Computed values

compound	space group	system	theory	result	measured
SiGe5N8	Pm	+2% biaxial strain in the (001) plane	DFT-PBE	cell parameter a 8.229 Å; lattice constant b 3.153 Å; lattice constant c 8.024 Å; mass per unit volume 4.673 g/cm^3; mean nearest-neighbour distance 1.840 Å; shortest Ge–neighbor distance in the first coordination shell 1.852 Å	-
FeB-type TiSi	Pnma	-	DFT-PBE	cell parameter a 6.532 Å; lattice constant b 3.647 Å; lattice constant c 5.007 Å; mass per unit volume 4.229 g/cm^3; mean nearest-neighbour distance 2.487 Å; shortest Si–neighbor distance in the first coordination shell 2.406 Å	a = 6.55, b = 3.64, c = 4.99 Å (published cell of synthetic TiSi, on the paper's own axes), density = 4.21 g/cm³ (X-ray)
Ti2N2O	Cmc21	+1% uniaxial strain along [100]	DFT-PBEsol	cell parameter a 10.12 Å; lattice constant b 5.950 Å; lattice constant c 5.407 Å; mass per unit volume 2.850 g/cm^3; mean nearest-neighbour distance 1.846 Å; shortest Ti–neighbor distance in the first coordination shell 1.816 Å	-
NaBiO₂	P4mm	-	DFT-PBE	cell parameter a 4.152 Å; mass per unit volume 6.483 g/cm^3; mean nearest-neighbour distance 2.251 Å; shortest Bi–X distance (X any atom) 2.241 Å	-
PdCo₃	R-3m	-0.75% (0001) biaxial strain	DFT-PBE	cell parameter a 2.576 Å; lattice constant c 25.16 Å; mass per unit volume 9.759 g/cm^3; mean nearest-neighbour distance 2.494 Å; shortest Pd–neighbor distance in the first coordination shell 2.576 Å; d_max from Pd to its first coordination shell 2.677 Å	-
KYHf₂O₆	Amm2	-	DFT-r2SCAN	cell parameter a 8.183 Å; lattice constant b 5.706 Å; lattice constant c 5.841 Å; mass per unit volume 7.074 g/cm^3; mean nearest-neighbour distance 2.131 Å	-
trigonal Te	P3₁21	+1% (0001) biaxial strain	DFT-PBE	cell parameter a 4.556 Å; lattice constant c 5.924 Å; mass per unit volume 5.971 g/cm^3; mean nearest-neighbour distance 2.886 Å; shortest Te–neighbor distance in the first coordination shell 2.886 Å; d_max from Te to its first coordination shell 3.532 Å	unstrained Te (hexagonal, helical chains, P3121): a = 4.45, c = 5.95 Å (295 K); unstrained Te (hexagonal-rhombohedral, metallic, P3121): density = 6.24 g/cm³
Sc₂Ge₂Te₅	P-3m1	-	rev-vdW-DF2	cell parameter a 4.168 Å; lattice constant c 17.07 Å; mass per unit volume 5.648 g/cm^3; mean nearest-neighbour distance 2.915 Å; shortest Sc–neighbor distance in the first coordination shell 2.843 Å; d_max from Sc to its first coordination shell 3.065 Å	-
Fe₂CoPd₂Ni	Amm2	+1.5% strain applied along the [010] axis	DFT-PBE	cell parameter a 3.742 Å; lattice constant b 3.753 Å; lattice constant c 11.02 Å; mass per unit volume 9.486 g/cm^3; mean nearest-neighbour distance 2.575 Å; shortest Fe–neighbor distance in the first coordination shell 2.553 Å	-
TaNbO5	Pm	-1% uniaxial strain along [001]	DFT (LDA)	cell parameter a 3.799 Å; lattice constant b 3.809 Å; lattice constant c 6.644 Å; mass per unit volume 6.311 g/cm^3; d_max from O to its first coordination shell 2.220 Å; average lateral strain 0.526 %	-
Cr3MnSe4	P2/m	-	DFT-PBEsol	cell parameter a 5.895 Å; lattice constant b 3.589 Å; lattice constant c 6.225 Å; mass per unit volume 6.643 g/cm^3; mean nearest-neighbour distance 2.527 Å; conventional unit cell angle β 90.08 deg	-
La₂MoN₂O₂	P-6m2	-	DFT-PBE	cell parameter a 3.524 Å; lattice constant c 10.00 Å; mass per unit volume 6.698 g/cm^3; mean nearest-neighbour distance 2.237 Å; shortest O–neighbor distance in the first coordination shell 2.096 Å; d_max from O to its first coordination shell 2.096 Å	-
CaPt₅	P6/mmm	-	DFT-PBE	cell parameter a 5.390 Å; lattice constant c 4.421 Å; mass per unit volume 15.16 g/cm^3; mean nearest-neighbour distance 2.767 Å	a = 5.322, c = 4.368 Å
ZrWAg₂S₄	P3m1	-	PBE+D3(BJ)	cell parameter a 3.294 Å; lattice constant c 15.46 Å; mass per unit volume 7.074 g/cm^3; mean nearest-neighbour distance 2.465 Å; shortest W–neighbor distance in the first coordination shell 2.429 Å; d_max from W to its first coordination shell 2.467 Å	-
ordered Sn₀.₂₅Ge₀.₃₇₅Si₀.₃₇₅	Cm	-0.5% strain applied along the [100] axis	DFT-PBE	cell parameter a 13.68 Å; lattice constant b 4.155 Å; lattice constant c 7.210 Å; mass per unit volume 4.434 g/cm^3; mean nearest-neighbour distance 2.477 Å; shortest Ge–neighbor distance in the first coordination shell 2.388 Å	-
K₂SeBr₆	Fm-3m	-	DFT-r2SCAN	cell parameter a 10.49 Å; mass per unit volume 3.662 g/cm^3; mean nearest-neighbour distance 2.830 Å	a = 10.38 Å (K2PtCl6 type (J1_1))